First-principles data

Compound; Symmetry; System; Theory; Remark; Result; measured
trigonal hafnium zirconium niobium selenide (Hf2ZrNbSe8); P-3m1; -; rev-vdW-DF2; -; density of states within about 0.4 eV of the Fermi level 0.273 states/eV per atom; -
Hf4CN3; C2/m; C2/m order with 38% unlike pairs; SCAN; -; density of states within about 0.4 eV of the Fermi level 0.242 states/eV per atom; -
rhombohedral Ti2Ta5C6Si; R3m; lattice fixed to that of Ta5V2C6Si; vdW-DF-C09; -; density of states within about 0.4 eV of the Fermi level 0.393 states/eV per atom; -
monoclinic Hf5C5O2; C2/m; -; DFT-PBEsol; -; density of states within about 0.4 eV of the Fermi level 0.151 states/eV per atom; -
orthorhombic zirconium diphosphide (ZrP2); Pnma; +3% strain along the [010] axis, no transverse cell relaxation; DFT-PBE; -; "density of states within about 0.4 eV of the Fermi level 0.175 states/eV per atom; energy relative to the unstrained cell 10.15 meV/atom; uniaxial stress, positive in tension 6.295 GPa"; -
trigonal intermetallic IrCo2; P3m1; P = 6 GPa; DFT-PBE; -; "density of states within about 0.4 eV of the Fermi level 1.143 states/eV per atom; largest spin moment on one atom 1.692 μB"; -
monoclinic intermetallic Pt3Ni4; Cm; ferromagnetic; DFT-PBE; -; "density of states within about 0.4 eV of the Fermi level 1.466 states/eV per atom; spin polarisation near the Fermi level -50.17 %; largest spin moment on one atom 0.799 μB"; -
orthorhombic platinum molybdenum telluride (PtMo3Te8); Pmm2; under biaxial strain of +0.75% in the (010) plane; DFT (LDA); -; density of states within about 0.4 eV of the Fermi level 0.408 states/eV per atom; -
cubic zirconium vanadium nitride (Zr3VN4); Pm-3m; under biaxial strain of -0.5% in the (001) plane; DFT-PBEsol; -; "density of states within about 0.4 eV of the Fermi level 0.304 states/eV per atom; largest spin moment on one atom 1.805 μB"; -
W6MoN7; P-6m2; +2% biaxial strain in the (11-20) plane; DFT-PBE; -; density of states within about 0.4 eV of the Fermi level 0.534 states/eV per atom; -
TiW3Si8; Immm; -; PW91; doubtful: the average over energy may be far from the value at the Fermi level itself, and can even change the other way; density of states within about 0.4 eV of the Fermi level 0.260 states/eV per atom; -
hexagonal niobium molybdenum tantalum sulfide (NbMo2TaS8); P-6m2; -; LDA (VWN); doubtful; density of states within about 0.4 eV of the Fermi level 0.343 states/eV per atom; -
ZrPt2Si3; Pmc21; -; DFT (LDA); -; density of states within about 0.4 eV of the Fermi level 0.424 states/eV per atom; -
tetragonal intermetallic TiNiCu2Al8; P422; -; rSCAN; -; density of states within about 0.4 eV of the Fermi level 0.410 states/eV per atom; -
orthorhombic manganese telluride (MnTe); Cmcm; -3% axial strain in the [010] direction; DFT-PBE; -; "density of states within about 0.4 eV of the Fermi level 0.676 states/eV per atom; largest spin moment on one atom 3.590 μB"; unstrained MnTe (hexagonal NiAs type, P63/mmc): ordered moment 4.8 μB (for Mn, neutron diffraction)
hexagonal tungsten vanadium sulfide (W3VS8); P-6m2; under biaxial strain of -2.25% in the (0001) plane, other dimensions fixed; PBE+D3(BJ); -; "density of states within about 0.4 eV of the Fermi level 0.178 states/eV per atom; spin polarisation near the Fermi level -15.13 %; largest spin moment on one atom 0.611 μB; energy relative to the unstrained cell 16.90 meV/atom; mean in-plane stress, positive in tension -7.110 GPa"; -
rhombohedral lithium titanium oxide (LiTi8O13); R-3; -; GFN1-xTB (tight binding); -; density of states within about 0.4 eV of the Fermi level 0.998 states/eV per atom; -
Pb2Si4CGe5; P3m1; at 4.5 GPa; r2SCAN+rVV10; -; density of states within about 0.4 eV of the Fermi level 0.326 states/eV per atom; -
monoclinic hafnium zirconium titanium nitride (HfZrTi4N6); C2/m; +2.4% axial strain in the [001] direction; DFT-PBEsol; -; "density of states within about 0.4 eV of the Fermi level 0.376 states/eV per atom; energy relative to the unstrained cell 7.260 meV/atom; uniaxial stress, positive in tension 9.476 GPa"; -
hexagonal cobalt(II) telluride (CoTe); P63/mmc; -; DFT-PBEsol; -; density of states within about 0.4 eV of the Fermi level 0.884 states/eV per atom; -
monoclinic intermetallic Ag5CuSn2; Pm; +1% axial strain in the [010] direction; DFT-r2SCAN; -; "density of states within about 0.4 eV of the Fermi level 0.259 states/eV per atom; energy relative to the unstrained cell 0.557 meV/atom; uniaxial stress, positive in tension 0.714 GPa"; -
B2 PdMn; -; under biaxial strain of +1% in the (001) plane; SCAN; -; density of states within about 0.4 eV of the Fermi level 0.442 states/eV per atom; -
WNb2ReS8; P-6m2; -; GFN1-xTB (tight binding); -; density of states within about 0.4 eV of the Fermi level 0.654 states/eV per atom; -
trigonal W3NbS7Se; P3m1; +1.6% strain along the [11-20] axis, no transverse cell relaxation; r2SCAN+D3(BJ); -; "density of states within about 0.4 eV of the Fermi level 0.201 states/eV per atom; energy relative to the unstrained cell 3.005 meV/atom; uniaxial stress, positive in tension 3.435 GPa"; -
monoclinic hafnium zirconium titanium silicide (HfZrTi2Si8); Cm; P = 4 GPa; DFT-PBE; -; density of states within about 0.4 eV of the Fermi level 0.269 states/eV per atom; -
NiCr2O4; Fd-3m; -0.75% uniaxial strain along [001]; DFT-PBEsol; -; "density of states within about 0.4 eV of the Fermi level 0.515 states/eV per atom; spin polarisation near the Fermi level 97.49 %; largest spin moment on one atom 2.243 μB; energy relative to the unstrained cell 0.146 meV/atom; uniaxial stress, positive in tension -0.668 GPa"; unstrained NiCr2O4 (Fddd): ordered moment 1.83 μB (for Ni, 2 K, neutron powder diffraction)
orthorhombic intermetallic Sc2PtCdZn2; Amm2; +2.4% shear, axes [100] and [010]; DFT-PBEsol; -; "density of states within about 0.4 eV of the Fermi level 0.745 states/eV per atom; energy relative to the unstrained cell 1.507 meV/atom; shear stress 1.209 GPa"; -
rhombohedral Mo2Si5C7; R3m; -; LAK; -; density of states within about 0.4 eV of the Fermi level 0.250 states/eV per atom; -
monoclinic indium sodium oxide (In3Na5O4); C2/m; -; DFT-PBE; -; density of states within about 0.4 eV of the Fermi level 0.231 states/eV per atom; -
orthorhombic intermetallic FePtNi2; Pmm2; -; PW91; -; "density of states within about 0.4 eV of the Fermi level 0.912 states/eV per atom; spin polarisation near the Fermi level -53.10 %; largest spin moment on one atom 3.039 μB"; -
tetragonal SiMoTa2O8; P-4m2; -; DFT-PBEsol; doubtful; "density of states within about 0.4 eV of the Fermi level 0.461 states/eV per atom; spin polarisation near the Fermi level -2.54 %"; -
orthorhombic HfSi5C4Ge2; Pmm2; under biaxial strain of +1.6% in the (100) plane; DFT-PBE; -; "density of states within about 0.4 eV of the Fermi level 0.193 states/eV per atom; mean in-plane stress, positive in tension 4.239 GPa"; -